Computed values

Within r²SCAN+U, CrF5K2O (space group Cmcm) (remark: the magnetic order is undecided) is found to have a max. atomic moment of 0.90 μB, a magnetisation μ_0M of 0.00 T and an energy by which FM order is favored over the best competing order of 0.0 meV per magnetic atom.
C14 Os2Yb (spin-unpolarized) was studied in r2SCAN meta-GGA, where its volume per atom equals 17.4 Å³/atom.
Cr2Li2O8Pd (space group P-1) was studied in r2SCAN meta-GGA, where its density equals 3.70 g/cm³, its signed distance to the hull of all other phases (positive above) equals 8 meV atom⁻¹ and its cohesive energy E_c equals 4.60 eV/atom.
H7Li2Nb (space group Amm2) was studied in r2SCAN meta-GGA, where its volume per atom equals 9.2 Å³/atom.
A15 Zr3Au (space group Pm-3n) was studied in DFT (PBE), where its shear modulus μ equals 52.9 GPa and its elastic modulus equals 138 GPa.
Within r²SCAN+rVV10, ReTe3W2 (space group Pm) is found to have a net magnetic moment μ of 0.00 μB/atom.
K2HfF6 (space group Cmcm) was studied in HSE06 hybrid DFT, where its calculated energy gap equals 9.15 eV.
Within r2SCAN meta-GGA, Pb3Sc7 (space group I4/mmm) is found to have a density of 6.44 g/cm³, a cohesive energy E_c of 4.11 eV/atom and a D(E_F) of 0.52 per eV per atom.
Within r2SCAN meta-GGA, KCdCl3 (space group Pnma) is found to have a density of 3.30 g/cm³, a signed distance to the hull of all other phases (positive above) of -16 meV atom⁻¹ and a cohesive energy E_c of 2.92 eV/atom. Experiment gives it a density of 3.33 g/cm³ (E24).
N2RuTa2 (space group I4/mmm) was studied in r2SCAN meta-GGA, where its ΔH_f equals -0.94 eV/atom.
Within HSE06 hybrid DFT, BiO2Tl (space group P2_1/m) is found to have a calculated direct band gap of 2.66 eV.
Within r²SCAN+U, alpha-Fe2O3 (space group R-3c) is found to have a maximal altermagnetic spin-splitting energy of 0.42 eV, an average altermagnetic spin splitting of 0.070 eV and a stabilization energy of the best altermagnetic state over the best non-altermagnetic state of 82.9 meV per magnetic atom.
Within r2SCAN meta-GGA, BCs2Pt2 (space group I4/mmm) is found to have a net magnetic moment μ of 0.00 μB/atom.
Hg7O6Cl2 (space group P-1) was studied in r²SCAN+D4, where its volume per atom equals 19.1 Å³/atom.
NaAs2F7 (space group Imm2) was studied in r²SCAN+rVV10, where its ΔH_f equals -2.43 eV/atom.
CoCuKSe2 (space group Cccm) was studied in DFT (PBE), where its ΔH_f equals -0.49 eV/atom.
Within r²SCAN+rVV10, HgSe2Ta4 (space group I4/mmm) is found to have a density of 12.74 g/cm³, a signed distance to the hull of all other phases (positive above) of 7 meV atom⁻¹, a cohesive energy E_c of 6.09 eV/atom and a D(E_F) of 0.57 per eV per atom.
Within r2SCAN meta-GGA, CaNi2Si2 (space group P4/nmm) is found to have a volume per atom of 14.9 Å³/atom.
Within r2SCAN meta-GGA, Be2Re3SiW3 (space group P-62m) is found to have a net magnetic moment μ of 0.00 μB/atom.
Within DD-r²SCANH with spin-orbit coupling, PbBiO2Br (space group Cmcm) is found to have a calculated energy gap of 3.12 eV. As measured, PbBiO2Br (alloy, I4/mmm) has a band gap of 2.47 eV (optical absorption edge).
Ba2CdO6W (space group C2/m) was studied in HSE06 hybrid DFT, where its volume per atom equals 14.6 Å³/atom.
Within HSEsol, KMgBi (space group P4/nmm) is found to have a calculated direct band gap of 1.02 eV, a density of 4.60 g/cm³ and a signed distance to the hull of all other phases (positive above) of -148 meV atom⁻¹. Measurements on KMgBi (P4/nmm) find a band gap of 0.02 eV (single crystal, 5.2 K, scanning tunnelling spectroscopy).
PdPS (space group P21/c) was studied in HSEsol, where its volume per atom equals 17.0 Å³/atom.
Within r²SCAN+U, Mg4Ni2O8Pt (space group I4/mmm) is found to have a ΔH_f of -2.12 eV/atom.
CuPt2Zn (space group P4/mmm) was studied in r2SCAN meta-GGA, where its density equals 15.63 g/cm³, its signed distance to the hull of all other phases (positive above) equals 6 meV atom⁻¹, its cohesive energy E_c equals 4.59 eV/atom and its D(E_F) equals 0.32 per eV per atom.
Within r2SCAN meta-GGA, NdRu2P2 (space group I4/mmm) is found to have a shear modulus μ of 65 GPa and an elastic modulus of 158 GPa.
α-CsO4Re (space group I4_1/amd) was studied in HSE06 hybrid DFT, where its calculated direct band gap equals 5.87 eV.
BMg2O5Sc (space group P2/m) was studied in DFT (PBE), where its density equals 3.29 g/cm³, its signed distance to the hull of all other phases (positive above) equals 16 meV atom⁻¹ and its cohesive energy E_c equals 6.10 eV/atom.
Within r2SCAN meta-GGA, LuOF (space group F-43m) is found to have a net magnetic moment μ of 0.00 μB/atom.
Within PBEsol+DMFT at 600 K, paramagnetic, B2FeO4 (space group C2) (double counting: following, kelvin: 600) is found to have a maximum persistent local magnetic moment along one axis in the paramagnetic state (DMFT) of 3.9 μB and a largest equal-time local moment ⟨m_z²⟩^(1/2) from dynamical mean-field theory (DMFT) of 3.89 μB.
Br2HoI (space group C2/m) was studied in HSE06 hybrid DFT (remark: 4f levels left out), where its calculated energy gap equals 4.20 eV.
Within r2SCAN meta-GGA, MnRhSe3Tl (space group R3m) is found to have a ΔH_f of -0.63 eV/atom.